PET-OMAD-S (machine-learned potential) run on BaAgAuTe2 (Cmme) (remark: without LO-TO splitting) finished: highest-frequency Γ mode without LO–TO splitting = 198 cm^-1
r²SCAN run on ordered Cd0.5Hg0.5Se0.25S0.5Te0.25 (Pm), -2% uniaxial strain along [010] (remark: without LO-TO splitting) finished: highest-frequency Γ mode without LO–TO splitting = 261 cm^-1
PBEsol run on AgCu2SbTe4 (I-42m), +1.5% biaxial strain in the (110) plane (remark: without LO-TO splitting) finished: highest-frequency Γ mode without LO–TO splitting = 180 cm^-1
AM05 run on Sc2RuNi (P4/mmm) (remark: without LO-TO splitting) finished: highest-frequency Γ mode without LO–TO splitting = 322 cm^-1
LDA run on CaPtPb2O6 (Cmmm) (remark: without LO-TO splitting) finished: highest-frequency Γ mode without LO–TO splitting = 628 cm^-1
PBEsol run on Co3RuGeSi3 (R3) (remark: without LO-TO splitting) finished: highest-frequency Γ mode without LO–TO splitting = 416 cm^-1
HSE06 run on strontium hafnate (SrHfO3) (Cmcm) (remark: without LO-TO splitting) finished: highest-frequency Γ mode without LO–TO splitting = 743 cm^-1
MACE-MPA-0 (machine-learned potential) run on Be2Hg2ZnS5 (I-4m2) (remark: without LO-TO splitting) finished: highest-frequency Γ mode without LO–TO splitting = 515 cm^-1
PBEsol run on Rb2NaAgTiSe4 (C222), at 2 GPa (remark: without LO-TO splitting) finished: highest-frequency Γ mode without LO–TO splitting = 340 cm^-1
HSE06 run on V5Ru (Cmmm) (remark: without LO-TO splitting) finished: highest-frequency Γ mode without LO–TO splitting = 319 cm^-1
PBEsol run on ordered In0.25Al0.75As (P-43m), -0.8% uniaxial strain along [001] (remark: without LO-TO splitting) finished: highest-frequency Γ mode without LO–TO splitting = 362 cm^-1
r²SCAN run on YCd2SbO6 (R3), +0.75% shear strain between [0001] and [11-20] (remark: without LO-TO splitting) finished: highest-frequency Γ mode without LO–TO splitting = 711 cm^-1
r²SCAN run on Lu2Al2GaN5 (R-3m), -1.2% uniaxial strain along [1-100] (remark: without LO-TO splitting) finished: highest-frequency Γ mode without LO–TO splitting = 734 cm^-1
r²SCAN run on chalcopyrite cadmium silicon phosphide (remark: without LO-TO splitting) finished: highest-frequency Γ mode without LO–TO splitting = 479 cm^-1
PBEsol run on bismuth antimonate (BiSbO4) (Cm) (remark: without LO-TO splitting) finished: highest-frequency Γ mode without LO–TO splitting = 731 cm^-1 [measured: BiSbO4 (C2/c): highest zone-centre phonon 783 cm⁻¹ (powder, Raman)]
r²SCAN run on NbMoCuAl3 (R3m) (remark: without LO-TO splitting) finished: highest-frequency Γ mode without LO–TO splitting = 564 cm^-1
HSE06+D3(BJ) run on Ga3Al3TeSe2S3 (P31m), +1% biaxial strain in the (0001) plane (remark: without LO-TO splitting) finished: highest-frequency Γ mode without LO–TO splitting = 430 cm^-1
HSEsol run on Cu3Au-type PtNi3 (remark: doubtful: the run may have ended in a false, metastable or unconverged electronic or spin state; without LO-TO splitting) finished: highest-frequency Γ mode without LO–TO splitting = 255 cm^-1
HSE06 run on HfSc3Ir2 (Fmm2), on the lattice of HfSc3Co2 (remark: without LO-TO splitting) finished: highest-frequency Γ mode without LO–TO splitting = 296 cm^-1
rigid-ion Morse (force field) run on BaZrSi2O7 (C2) (remark: without LO-TO splitting) finished: highest-frequency Γ mode without LO–TO splitting = 953 cm^-1
PBEsol run on zinc-blende ZnSe (F-43m), at 0.5 GPa (remark: without LO-TO splitting) finished: highest-frequency Γ mode without LO–TO splitting = 211 cm^-1 [measured: ZnSe (zinc blende, F-43m) at ambient pressure: highest zone-centre phonon 205 cm⁻¹ (powder, 300 K, Raman scattering)]
PBEsol run on ordered Cd0.2Zn0.8S0.8Se0.2 (R3m) (remark: without LO-TO splitting) finished: highest-frequency Γ mode without LO–TO splitting = 332 cm^-1
optB88-vdW run on BaSrSbI (R3m) (remark: without LO-TO splitting) finished: highest-frequency Γ mode without LO–TO splitting = 127 cm^-1
HSE06 run on MgRuSn (Pmmm) (remark: without LO-TO splitting) finished: highest-frequency Γ mode without LO–TO splitting = 292 cm^-1
PET-OMat-S (machine-learned potential) run on Al2B6N5P3 (P3m1) (remark: without LO-TO splitting) finished: highest-frequency Γ mode without LO–TO splitting = 1036 cm^-1
r²SCAN run on Zn4SSe3 (P3m1), -1.5% biaxial strain in the (0001) plane, other dimensions held (remark: without LO-TO splitting) finished: highest-frequency Γ mode without LO–TO splitting = 326 cm^-1
PBEsol run on PdCuAl2 (P4/mmm), on the lattice of PdCuZn2 (remark: without LO-TO splitting) finished: highest-frequency Γ mode without LO–TO splitting = 361 cm^-1
PBEsol run on GaBNP (P3m1), at 4 GPa (remark: without LO-TO splitting) finished: highest-frequency Γ mode without LO–TO splitting = 906 cm^-1
r²SCAN run on potassium calcium bromide (KCaBr3) (Cmcm) (remark: without LO-TO splitting) finished: highest-frequency Γ mode without LO–TO splitting = 221 cm^-1
r²SCAN run on Fr4Na4Te3Se (I4mm), +2% uniaxial strain along [110] (remark: without LO-TO splitting) finished: highest-frequency Γ mode without LO–TO splitting = 183 cm^-1
r²SCAN run on CN (Pnnm) (remark: without LO-TO splitting) finished: highest-frequency Γ mode without LO–TO splitting = 1351 cm^-1 [measured: CN (Pbca): highest zone-centre phonon 2340 cm⁻¹ (20 K, Raman spectroscopy)]
PBEsol run on TiSi2C3 (P3m1), at 10 GPa (remark: without LO-TO splitting) finished: highest-frequency Γ mode without LO–TO splitting = 916 cm^-1